* PtZrS2Se2, sheet, +1.5% uniaxial strain along the shortest lattice vector: r2SCAN (remark: doubtful) ionization energy 6.15 eV
* Cu2O (Pn-3m), +2.4% biaxial strain in the (001) plane: PBEsol+D3(BJ) volume 12.3 Å³ per atom; vs measured: unstrained Cu2O (Pn-3m): volume 12.96 Å³/atom (diffraction)
* tetragonal Ni3PtCo3Fe (P4mm), uniaxially strained by +2% along [001], zero transverse strain: PBE mean distance to the nearest neighbour 2.534 Å, shortest distance from Ni to its first shell of neighbours 2.524 Å, longest distance from Ni to its first shell of neighbours 2.634 Å
* Mg3Cd2Zn3Se8 (Cmm2): PBE0@PBE calculated smallest direct gap 3.115 eV
* monoclinic VHf2TaC2 (Cm): PBEsol (remark: doubtful: it includes the strain energy of another functional's geometry) formation energy -0.55 eV per atom
* Ni3Pd (Fm-3m): MACE-MPA-0 (machine-learned potential) volume 12.2 Å³ per atom
* rhombohedral Cu3Ni2 (R-3m), uniaxially strained by +2% along [0001]: PBEsol lattice constant a 2.470 Å, lattice constant c 31.15 Å, density 9.325 g/cm³, mean distance to the nearest neighbour 2.470 Å, shortest distance from Cu to its first shell of neighbours 2.470 Å, longest distance from Cu to its first shell of neighbours 2.556 Å
* tetragonal Sn3PbBa2O9 (P4/mmm), P = 10 GPa: r2SCAN volume 13.2 Å³ per atom